First-principles data

[PBEsol] tetragonal ZrScRu2 (P4/mmm): compression modulus = 182 GPa
[GFN1-xTB (tight binding)] wurtzite SiGe (P63mc): computed lowest direct band-gap energy E_dir = 1.050 eV
[r2SCAN] tetragonal Ti2RuCu (P4/mmm) (remark: without LO-TO splitting): highest phonon wavenumber at q = 0 (without LO–TO splitting) = 325 cm⁻¹
[PBEsol] trigonal Pb2ZnSTe2 (P-3m1), on the lattice of Pb2SnSTe2: density of states within about 0.2 eV of the Fermi energy = 0.016 states/eV per atom
[r2SCAN] Pd: bulk resistivity at room temperature = 9.6 μΩ-cm; vs lab value: resistivity 10.8 μΩ cm (bulk value)
[vdW-DF-cx] cubic SrF2 (Fm-3m): m_e* = 0.50 mₑ
[PET-OMat-S (machine-learned potential)] rhombohedral WMoN (R3m), on the lattice of TaMoN: lowest zone-centre optic mode frequency (negative when imaginary) = 130.6 cm⁻¹
[mBJ] ScAlN2 (P4/mmm), +3.6% uniaxial strain along [110], other dimensions held: directionally averaged hole effective mass (harmonic mean) = 0.397 mₑ
[r2SCAN+rVV10] PdRh3 (Pm-3m): density of states within about 0.4 eV of the Fermi energy = 1.626 states/eV per atom, ΔE_mix vs. Fm-3m Pd and Fm-3m Rh = 101.3 meV per atom
[optB88-vdW] B2 MgSc: density of states within about 0.2 eV of the Fermi energy = 1.229 states/eV per atom
[optB88-vdW] rocksalt CaSe, +0.75% uniaxial strain along [001]: cell volume per atom = 26.1 Å^3/atom
[r2SCANh] cubic Ag2O (Pn-3m), at 12 GPa: computed lowest direct band-gap energy E_dir = 1.179 eV; vs lab value: Ag2O (Pn-3m) at ambient pressure: band gap 1.2 eV (approximate value)
[PBEsol] cubic Li8I7Cl (Fm-3m): highest zone-center phonon frequency of the computed cell = 340.4 cm⁻¹, ν (Hill average) = 0.262, longitudinal sound speed in the polycrystalline material = 3.200 km s⁻¹, polycrystalline transverse sound velocity = 1.816 km s⁻¹, Debye temperature from elastic wave velocities = 206.1 K
[rVV10] tetragonal HfZrV2N4 (P4/mmm) (remark: doubtful: it includes the strain energy of another functional's geometry): heat of formation = -1.31 eV per atom
[r2SCAN] CaF2 (Fm-3m): cell volume per atom = 13.5 Å^3/atom; vs lab value: volume 13.59 Å³/atom (diffraction)
[PBEsol] hexagonal Os (P6_3/mmc), at 1.5 GPa: phonon-limited in-plane resistivity ρ_ab at 300 K = 7.903 μΩ-cm, e-ph resistivity at 300 K (I ∥ c) = 5.299 μΩ-cm, EPC constant λ = 0.408, electron mean free path at 300 K = 8.815 nm; vs lab value: Os (P63/mmc) at ambient pressure: resistivity 9.09 μΩ cm (273 K), electron–phonon coupling constant 0.39 (empirical, from tunnelling, Tc and specific heat); Os (hexagonal, P63/mmc) at ambient pressure: resistivity 9.5 μΩ cm (298 K)
[PET-OMat-S (machine-learned potential)] tetragonal Al2BP3 (I-4m2), +0.5% uniaxial strain along [100]: mean phonon thermal conductivity κ_ph at a temperature of 300 K = 44.48 W/(m K), lattice thermal conductivity perpendicular to the c axis at 300 K = 48.61 W/(m K), lattice thermal conductivity (κ_xx + κ_yy + κ_zz)/3 at 300 K with one isotope per element = 44.83 W/(m K)
[MS2] hexagonal KAs4O6I (P6/mmm): directionally averaged hole effective mass (harmonic mean) = 0.921 mₑ
[MACE-MPA-0 (machine-learned potential)] cubic TaWTiRu (F-43m), on the lattice of TaWMoRu: polycrystalline shear modulus in the Voigt-Reuss-Hill approximation = 77.15 GPa, Young's modulus (Voigt–Reuss–Hill average) = 211.1 GPa, C11 = 372.9 GPa, C12 = 214.4 GPa, C44 = 75.81 GPa, ν (Hill average) = 0.368
[Stillinger-Weber (force field)] zinc-blende ZnS (F-43m), -1.5% uniaxial strain along [001]: E_strain = 0.749 meV per atom, uniaxial normal stress (compression negative) = -0.808 GPa
[PBEsol] trigonal AlNbCO (P3m1), on the lattice of AlNbCN: mean distance to the closest neighbouring atom = 1.955 angstrom, average O-site bond length (4 nearest neighbors) = 1.996 angstrom
[GLLB-SC] trigonal In2AlN3 (P-3m1), +2.4% uniaxial strain along [0001]: directionally averaged hole effective mass (harmonic mean) = 0.737 mₑ
[optB86b-vdW] cubic Laves phase SrIr2: density of states within about 0.2 eV of the Fermi energy = 1.053 states/eV per atom
[PBEsol] Cu (Fm-3m), +1.6% biaxial strain in the (001) plane, other dimensions held: bulk resistivity at room temperature = 1.8 μΩ-cm; vs lab value: unstrained Cu (fcc, Fm-3m): resistivity 1.7 μΩ cm (298 K)
[PBEsol] double perovskite Ba2MgWO6 (Fm-3m) (remark: without LO-TO splitting): highest phonon wavenumber at q = 0 (without LO–TO splitting) = 809 cm⁻¹; vs lab value: highest zone-centre phonon 813 cm⁻¹ (powder, Raman)
[PBEsol] stishovite (SiO2) (P4_2/mnm), at 16 GPa: compression modulus = 368 GPa; vs lab value: SiO2 (stishovite, P42/mnm) at ambient pressure: bulk modulus 314 GPa
[PBEsol] rhombohedral KAsS2 (R-3m) (remark: without LO-TO splitting): highest phonon wavenumber at q = 0 (without LO–TO splitting) = 280 cm⁻¹
[r2SCAN] cubic RuPtAgGa (F-43m), on the lattice of RuPtAgAl: density of states within about 0.2 eV of the Fermi energy = 0.850 states/eV per atom, average v_F = 3.792 10⁵ m/s, direction-averaged ω_p = 5.225 eV, ρ × λ (directional average) = 7.751 10⁻¹⁶ Ω m²
[PET-OMat-S (machine-learned potential)] rhombohedral KBrO3 (R3m): compression modulus = 13 GPa; vs lab value: bulk modulus 18.8 GPa (powder, high-pressure X-ray diffraction)
[PET-OMat-S (machine-learned potential)] cubic La3LuS4 (Pm-3m): polycrystalline transverse sound velocity = 2.170 km s⁻¹, Debye temperature from elastic wave velocities = 251.2 K
[PBE] orthorhombic BaSi (Cmcm) (remark: doubtful): average v_F = 2.789 10⁵ m/s
[PBEsol] ScInN2 (P4/mmm), at 6 GPa: lowest zone-centre optic mode frequency (negative when imaginary) = 155.3 cm⁻¹, mean phonon thermal conductivity κ_ph at a temperature of 300 K = 22.17 W/(m K), lattice thermal conductivity perpendicular to the c axis at 300 K = 23.42 W/(m K), c-axis phonon thermal conductivity κ_ph at T = 300 K = 19.68 W/(m K), lattice thermal conductivity (κ_xx + κ_yy + κ_zz)/3 at 300 K with one isotope per element = 22.20 W/(m K)